| crystal | symmetry | system | method | remark | result | experiment |
|---|---|---|---|---|---|---|
| monoclinic aluminium niobate | C2/m, #12 | (1 0 0) surface plane, slab thickness = 17.4 Å | DFT (PBE) | doubtful: it includes the strain energy of another functional's geometry | surface energy γ 1.36 J/m² | - |
| θ-Al2Cu | I4/mcm | (100) surface, 9.1 Å film | DFT (PBE) | - | surface energy γ 1.32 J/m² | - |
| spinel MgRh2O4 | - | neutral Va_{O}, 28-atom cell, μi = μi(pure element) | DFT (r2SCAN) | - | E_f 3.57 eV | - |
| Ti4C3N | R-3m, #166 | neutral Va_{Ti} (next to 6 C), supercell of 32 atoms | DFT (r2SCAN) | - | near-Fermi-level density of states (DOS, window half-width ≈ 0.4 eV) 0.247 states/eV per atom | - |
| tetragonal silicon disulfide | - | neutral Va_{Si}, supercell of 24 atoms | HSE06@PBE | - | calculated largest spacing between adjacent energy levels near the Fermi level 3.105 eV; calculated energy of the lowest unoccupied state relative to the highest occupied state 3.105 eV | - |
| MgSn3O4 | Amm2, #38 | - | PBE+D3(BJ) | - | electron band mass 0.31 m_0 | - |
| TaNbTeSe7 | P1, #1 | - | DFT (PBEsol) | - | crystal density 6.939 g/cm3; ⟨dNN⟩ 2.608 Å; lattice parameter a 5.896 Å; b-axis length 6.046 Å; unit-cell edge length c 6.408 Å; average nearest-neighbor distance around Te (CN = 5) 2.919 Å | - |
| ordered NbAs0.5P0.5 | Imm2, #44 | (0 1 0) surface plane, slab thickness = 5.1 Å | rev-vdW-DF2 | - | E_vac − EF 4.65 eV | - |
| CuPt-ordered InP0.5As0.5 | - | - | PBE0@PBE | - | calculated band gap 1.34 eV | - |
| HfZr2Se6 | P-1, #2 | - | PBE+D3(BJ) | - | lattice parameter a 3.735 Å; b-axis length 6.052 Å; unit-cell edge length c 9.861 Å | - |
| ZrTiSeS3O2 | - | freestanding sheet | PET-OMat-S (machine-learned potential) | doubtful: the cell and its end members may not have kept one structure | enthalpy of mixing from the two-dimensional end members ZrTiSeS5 and ZrTiSeO5 of the same structure type 154.3 meV per atom | - |
| Mg3CdZn2O6 | P3m1, #156 | neutral Zn_{Mg} (site 2 of 3), supercell of 36 atoms | DFT (r2SCAN) | - | mean outward relaxation of the nearest neighbours around the defect 0.012 Å; displacement d_max of the most displaced host atom 0.014 Å | - |
| ordered Mg0.8Cd0.2S | I-4m2, #119 | - | DFT (PBEsol) | - | volume 23.0 Å³/atom | - |
| LiIrGa2 | - | (110) film, about 8 Å thick, with Cd for the outermost Li | r2SCAN+rVV10 | - | E_vac − EF 4.25 eV | - |
| MoSi2-type Ti2Zn | I4/mmm | - | DFT (PBE) | - | volume 16.5 Å³/atom | - |
| TiMo | Cmmm, #65 | (1 0 0) surface plane, slab thickness = 6.3 Å | EAM (force field) | - | surface energy γ 2.02 J/m² | - |
| VCrP2Se8 | C2 | sheet, 2 layers | rVV10 | - | ⟨dNN⟩ 2.310 Å; vertical height h between the lowest and highest atoms 10.44 Å; avg. interlayer spacing 6.450 Å | - |
| lead titanium oxide | Pm, #6 | In_{Pb}, 1 of 6 replaced | DFT (PBE) | - | substitutional energy 1.04 eV | - |
| PtNi2 | I4/mmm, #139 | (1 0 0) surface plane, slab thickness = 6.6 Å | DFT-LDA | doubtful: the cell's symmetry or starting geometry may have kept it from a lower structure | E_vac − EF 5.15 eV | - |
| zinc dichloride | Pna21, #33 | (1 0 0) surface plane, slab thickness = 12.8 Å | DFT (PBEsol) | - | surface energy γ 0.30 J/m² | - |
| hexagonal tungsten carbide | - | B_{C}, 1-in-18 doping, with -1.5% equibiaxial strain parallel to (0001) | DFT (PBEsol) | - | lattice parameter a 2.858 Å; unit-cell edge length c 2.855 Å; doped-site bond distance d_avg, averaged over the 6 nearest neighbours 2.197 Å; atomic volume change ΔΩ/Ω0 0.282 % | - |
| zinc-blende AlAs | F-43m | (110) surface, 14.1 Å film | DFT (r2SCAN) | - | surface energy γ 0.86 J/m² | - |
| 1T-titanium(IV) sulfide | - | Bi_{Ti}, 1-in-9 doping, with +1% equibiaxial strain parallel to (0001) | GFN1-xTB (tight binding) | doubtful: it relaxed to a cell whose proportions differ from the given one's by over 8% | calculated energy of the lowest unoccupied state relative to the highest occupied state 0.000 eV | - |
| Hf4S5ClSe2 | P3m1, #156 | intermediate pair | DFT (r2SCAN) | doubtful: it includes the strain energy of another functional's geometry | pair interaction energy E_int (negative values indicate attraction) -0.010 eV | - |
| Hf2ZrTi2N5 | Imm2, #44 | - | PET-OMat-S (machine-learned potential) | - | volume 11.0 Å³/atom | - |
| palladium ditelluride | - | (10-10) thin film, about 10 Å thick, with sulfur in place of the outermost tellurium | DFT (PBE) | - | E_vac − EF 5.38 eV | - |
| aluminum antimonide | Cmcm, #63 | - | DFT-LDA | - | volume 22.8 Å³/atom | AlSb (F-43m): volume 28.86 Å³/atom (diffraction) |
| ZrNbCN | P4/mmm, #123 | neutral Va_{C}, 32-atom cell, μi = μi(pure element) | r2SCAN+rVV10 | doubtful: it includes the strain energy of another functional's geometry | E_f 1.11 eV | - |
| CdHgZnTe3 | Imm2, #44 | - | SevenNet-l3i5 (machine-learned potential) | - | volume 34.2 Å³/atom | - |
| Ca2InN | Cmcm, #63 | - | DFT (PBEsol) | - | volume 21.3 Å³/atom | volume 22.16 Å³/atom (diffraction) |
| Cu2Al3 | P-3m1, #164 | (10-10) surface plane, slab thickness = 14.4 Å | DFT (PBE) | - | ⟨dNN⟩ 2.475 Å; film thickness t from the outermost nuclear positions 13.35 Å; shortest nearest-neighbor distance 2.456 Å | - |
| Zr2CN | P4/mmm, #123 | (1 1 0) surface plane, slab thickness = 4.6 Å | DFT-LDA | doubtful: it includes the strain energy of another functional's geometry | surface energy γ 2.02 J/m² | - |